Calculated properties

According to r²SCAN, one-dimensional long-period superstructure PdCu3 [No. 123] has an atomic volume of 12 A^3/atom. As measured, PdCu3 (P4mm) has a volume of 12.61 Å³/atom (diffraction).
At the r²SCAN+rVV10 level, orthorhombic SrCaSn [No. 62] shows an atomic volume of 34 A^3/atom. When it is measured, the volume is 35.12 Å³/atom (diffraction).